Within DFT (PBEsol), NaAgS (F-43m) (remark: doubtful: the gap is so narrow that the bands may be inverted) is found to have a hole eff. mass (directional harmonic avg.) of 0.161 mₑ.
Within GAM, HfZr2CN2 (Immm) is found to have a V/N of 12.3 Å³/atom.
In7P4Sb3 (R3m) was studied in Hartree-Fock+SOC, where its theoretical E_gap equals 4.51 eV.
antimony(III) sulfide (Sb2S3) (No. 2) was studied in HSE06+D3(BJ), where its theoretical min. direct gap equals 2.690 eV. Measurements on Sb2S3 (Pnma) find a smallest direct gap of 1.72 eV (single crystal, direct, optical absorption).
Within DFT (r2SCAN), In4GaAl3Sb8 (No. 119) is found to have a cell parameter a of 8.980 Å, a cell parameter along the c axis of 12.74 Å, a crystallographic density D_x of 5.120 g/cc and a mean NN distance of 2.721 Å.
RuPtGaAl (No. 216) was studied in revTPSS, where its V/N equals 13.7 Å³/atom.
BiHBr2 (No. 194) (keeping the YHBr2 lattice) was studied in r2SCAN+D3(BJ) (remark: without LO-TO splitting), where its top zone-centre optical mode equals 783 1/cm.
Within r2SCANh, MgGaTlSe2Te2 (No. 5) is found to have a theoretical E_gap of 1.30 eV.
Within DFT (PBEsol), Zn5S3Se2 (No. 166) is found to have a formation energy per atom of -0.49 eV/atom.
Cs2CaCl4 (No. 139) was studied in DFT (LDA), where its V/N equals 32.7 Å³/atom.
Within DFT (PBEsol), fcc palladium is found to have a ρ(300 K) of 8.0 μΩ·cm. When it is measured, the resistivity is 11 μΩ cm (293 K).
Ba2ScSbO6 (No. 225) (under biaxial strain of +1.5% in the (001) plane) was studied in SCAN, where its E_strain equals 5.543 meV per atom and its average in-plane stress (tensile positive) equals 4.412 GPa.
Within TPSS, ZrP2O6F2 (No. 164) (remark: doubtful) is found to have a m_e* of 1.09 mₑ.
MgIr2In (No. 225) was studied in DFT (PBEsol) (remark: without LO-TO splitting), where its top zone-centre optical mode equals 304 1/cm.
Hf2NbSe2Te4 (No. 156) (+1.5% uniaxial deformation along [11-20], cell otherwise fixed) was studied in r2SCAN+D3(BJ), where its mean NN distance equals 2.780 Å, its shortest Se nearest-neighbour distance equals 2.676 Å and its longest Se–neighbour distance in the first coordination sphere equals 2.689 Å.
ZrPt2Ag (No. 139) was studied in DFT (r2SCAN), where its lowest optical-branch frequency at the BZ center (negative for an imaginary mode) equals 116.3 1/cm, its phonon-limited in-plane resistivity ρ_ab at 300 K equals 12.45 μΩ·cm, its phonon contribution to the c-axis resistivity at 300 K equals 6.644 μΩ·cm, its electron-phonon interaction constant lambda equals 0.170 and its mean free path l_e of conduction electrons at 300 K equals 16.29 nm.
Within DFT (r2SCAN), zirconium orthosilicate (ZrSiO4) (No. 88) (keeping the ZrGeO4 lattice) is found to have a mean NN distance of 1.762 Å and a mean distance between the silicon site and the 4 closest atoms of 1.674 Å.
Within DFT (r2SCAN), anti-ThCr2Si2-type La2BiO2 is found to have a cell parameter a of 4.078 Å, a cell parameter along the c axis of 14.22 Å, a crystallographic density D_x of 7.287 g/cc, a mean NN distance of 2.641 Å and a mean separation ⟨d⟩ between bismuth and its 20 closest neighbors of 3.940 Å. In experiments on it, a = 4.084 Å (powder).
Cd4MgS4Se (No. 160) (biaxially strained by +2.4% in the (11-20) plane, cell otherwise fixed) was studied in DFT (r2SCAN) (remark: doubtful), where its mean high-frequency relative permittivity equals 5.330 and its directionally averaged long-wavelength refractive index equals 2.309.
Within RPA@r2SCAN, B2Si3GeP2 (C2) is found to have a formation energy per atom of -0.17 eV/atom.
Within SevenNet-0+D3(BJ) (machine-learned potential), LaYV2O8 (No. 119) is found to have a Voigt–Reuss–Hill shear modulus of 36.01 GPa, a polycrystalline Young's modulus (Hill) of 98.16 GPa, a highest Γ-point phonon frequency of the simulation cell of 871.4 1/cm, an energy of mixing ΔE_mix (reference states: LaVO4 and YVO4, both in space group I41/amd) of 13.25 meV per atom, a Hill-averaged Poisson ratio of 0.363 and an isotropic aggregate V_P of 6.181 km/s.
Sc2SnGeO7 (No. 8) was studied in DFT (PBEsol), where its static ε_r equals 14.4.
Within hybrid DFT (HSE06), Mg5ZnTe6 (No. 157) is found to have a theoretical E_gap of 3.10 eV.
Within rVV10, AgHSe (Aem2) (+3% biaxial strain in the (100) plane, other dimensions held) (remark: without LO-TO splitting) is found to have a top zone-centre optical mode of 2223 1/cm.
SrCaNCl (No. 160) was studied in DFT (r2SCAN), where its theoretical E_gap equals 2.43 eV.
Fr6Se2IBr (No. 187) was studied in DFT (PBEsol), where its formation energy per atom equals -1.14 eV/atom.
Within AM05, double perovskite tricalcium tungstate (under biaxial strain of +1.2% in the (100) plane) is found to have a theoretical min. direct gap of 3.488 eV.
BaHBr2 (No. 10) was studied in N12, where its mean high-frequency relative permittivity equals 3.279 and its directionally averaged long-wavelength refractive index equals 1.811.
Within DFT (r2SCAN), Zn2SnSiN4 (I-4) (+1% biaxial strain in the (001) plane) is found to have a static ε_r of 10.8.
Within r2SCAN+D3(BJ)-ATM, MgAl2Se3S (No. 8) is found to have a m_e* of 0.29 mₑ.
In3PAs2 (No. 44) was studied in DFT (PBEsol), where its formation energy per atom equals -0.19 eV/atom.
Within DFT (PBEsol), Zn8Se5Te3 (No. 156) is found to have a formation energy per atom of -0.54 eV/atom.